Benchmark for C6H11O5N (P1)

Volume. Experiment gives 8.15 Å³/atom (150 K, diffraction). Calculations give 7.465 Å³/atom with LDA, 7.938 Å³/atom with HSE06+D3, 7.8 Å³/atom with vdW-DF3-opt1, 8.079 Å³/atom with PET-OMat-S+D3(BJ) (machine-learned potential), 7.798 Å³/atom with PET-OMAD-S+D3(BJ) (machine-learned potential), 7.917 Å³/atom with r2SCAN+D3(BJ), 8.073 Å³/atom with rVV10, 7.84 Å³/atom with r2SCAN+rVV10 and 8.027 Å³/atom with SevenNet-l3i5+D3(BJ) (machine-learned potential).